formula	space group	system	method	mean atomic volume [Å³ per atom]	measured
Hf4ZnSn intermetallic	No. 123	superlattice period 1 + 1	HSEsol	20.6	-
ZrHf$_2$GeN$_4$O$_2$	P4mm	superlattice with a 1 + 1 repeat	PET-OMat-S (machine-learned potential)	16.6	-
CaIrO3-type MgSiO$_3$	-	-	PBEsol	8.2	MgSiO3 (Pbca): volume = 10.41 Å³/atom (diffraction)
Cd$_2$Nb$_4$TiZr	P$\bar{4}$m2	superlattice with a 1 + 1 repeat	r2SCAN+D3(BJ)-ATM	18.6	-
GaInCu$_2$Ag$_2$Sc$_2$	P$\bar{4}$m2	superlattice with a 2 + 2 repeat	HSE06	17.2	-
A-type Lu2O3	P-3m1	-	MACE-MPA-0 (machine-learned potential)	12.7	Lu2O3 (I213): volume = 14.02 Å³/atom (diffraction)
HgAsP	I2$_1$2$_1$2$_1$	-	PET-OMAD-S (machine-learned potential)	23.5	-
Ti$_2$CaSrO$_6$	P4/mmm	superlattice with a 1 + 1 repeat	HSE06	11.6	-
VSb	P6/mmm	-	PBEsol	18.9	-
PtNiPd$_2$Si$_2$	Pmm2	superlattice with a 3 + 3 repeat	MACE-MPA-0 (machine-learned potential)	14.1	-
SnS$_2$	I$\bar{4}$2d	-	PBEsol	27.5	-
body-centered cubic Pd	-	-	EAM (force field)	15.2	Pd (Fm-3m): volume = 14.75 Å³/atom (diffraction)
cubic AlN	F$\bar{4}$3m	-	PET-MAD-S 1.6 (machine-learned potential)	10.4	AlN (P63mc): volume = 10.43 Å³/atom (diffraction)
Pb$_2$SeS	P4/nmm	superlattice with a 2 + 2 repeat	PBEsol	27.1	-
AgSb	Pmma	-	r²SCAN	22.8	-
Mo2FeCoIr4	Pmmm	1 + 1 superlattice	optPBE-vdW	13.9	-